DFT results

- beta-NaFeO2-type GaLiS$_2$: r2SCAN with independent particles and HSE06's gap Abbe number V$_d$ 21.4, variation of the optical absorption onset with polarisation 0.18 eV, high-frequency dielectric constant ε$_∞$ in the independent-particle approximation 4.62, theoretical maximum solar cell efficiency for a film 500 nm thick 0.0 %, linear absorption coefficient at a wavelength of 589 nm 0.00 per μm
- half-Heusler LiZnAs [F-43m]: a learned potential, Reuss's bound at 300 K, on a structure that the potential relaxed and DFT didn't Reuss-averaged bulk modulus B$_R$ at 300 K (ML potential) 58.8 GPa
- Ge$_2$Te$_3$ [No. 164], (0001) facet: r2SCAN+rVV10 E$_{vac}$ − E$_F$ 4.9 eV
- Sc3Mg4Al [Immm]: r2SCAN width of the spectral range with hyperbolic behavior 0.00 eV, C* value in CIELAB colour space 7, lightness in CIE L*a*b* colour space 85, color coordinate a* -2, b* color value (+ yellow, − blue) 7, lowest principal plasma energy 2.80 eV
- Ho2SnI2 [R-3m, #166]: r2SCAN r2SCAN electronic dielectric constant 13.19
- CsAs$_5$S$_8$ [No. 8]: HSE06 with spin-orbit coupling where it matters, at 300 K density of states effective mass of holes calculated with the HSE06 hybrid functional 1.94 mₑ
- perovskite RuPbO$_3$ [No. 62], (011) facet: r2SCAN specific surface energy 0.8 J/m²
- Nd4ZnS3 [I4/mmm]: r2SCAN minimum over directions of the phonon-limited resistivity ρ at 300 K (r2SCAN, with SOC correction if any) 32.72 uOhm cm
- Ga$_2$InY$_2$ [No. 127], (110) facet: r2SCAN specific surface energy 1.2 J/m²
- SnTl$_4$Se$_4$ [No. 14]: HSE06 computed bandgap energy 1.6 eV [lab value: band gap 1.5 eV]
- HgCuAgSiS$_4$ [No. 82], temperature: 300: r2SCAN+rVV10 lattice contribution to the thermal conductivity at 300 K, maximized over direction (Boltzmann equation, r2SCAN functional) 0.57 W m⁻¹ K⁻¹, direction-averaged phonon thermal conductivity of the isotopically pure crystal at 300 K from the Boltzmann transport equation with r2SCAN 0.53 W m⁻¹ K⁻¹, Γ$_{4ph}$/Γ$_{total}$ of heat-carrying phonons at 300 K (r2SCAN, BTE) 33.7 %, r2SCAN BTE mean free path Λ$_{50}$ at 50% thermal conductivity accumulation at 300 K 4.3 nm, a-axis lattice thermal conductivity at 300 K (r2SCAN, phonon BTE) 0.57 W m⁻¹ K⁻¹, component of the lattice thermal conductivity tensor along b at 300 K (DFT-r2SCAN, BTE) 0.57 W m⁻¹ K⁻¹
- In$_2$TiMg [No. 123]: r2SCAN+rVV10 heat of formation -0.2 eV/atom
- RhBiS [No. 198]: r2SCAN rigidity modulus 67 GPa, Young's modulus E 170 GPa
- IrYGe [No. 62]: r2SCAN cell volume per atom 19 Å³ per atom
- Zn$_5$Ir$_3$ [No. 65]: r2SCAN rigidity modulus 65 GPa, Young's modulus E 177 GPa
- MgAg$_2$GeTe$_4$ [No. 82], temperature: 300: r2SCAN+rVV10 lattice thermal conductivity along [001] at 300 K obtained by solving the BTE with r2SCAN force constants 0.81 W m⁻¹ K⁻¹
- V$_4$Cu$_4$SrBaO$_{16}$ [No. 122]: r2SCAN+U heat of formation -2.1 eV/atom
- wolframite-type MoMnO$_4$: HSE06 total magnetic moment per atom 0.0 μB/atom
- Zr$_6$N$_5$ [No. 12]: r2SCAN minimum over directions of the phonon-limited resistivity ρ at 300 K (r2SCAN, with SOC correction if any) 38.21 uOhm cm
- melilite CoSr$_2$Ge$_2$O$_7$: r2SCAN+U frequency of the lowest-lying optic mode at the zone centre 61 cm-1
- CuErO$_2$ [No. 166]: r2SCANh cell volume per atom 15 Å³ per atom
- In3Se4 [R-3m]: r2SCAN, for the best-conducting or the mean polarisation (remark: above a zero of ε1 at 1.21 eV that is too damped to count) energy ħω_pl of the lowest plasma resonance (highest-conductivity or mean polarisation) 15.42 eV
- Rb5Sb2As2 [C2/m]: r2SCAN heat of formation -0.6 eV/atom
- NaCl-type YTe, no spin: r2SCAN+rVV10 cell volume per atom 29 Å³ per atom [lab value: YTe (Fm-3m): volume 28.57 Å³/atom (diffraction)]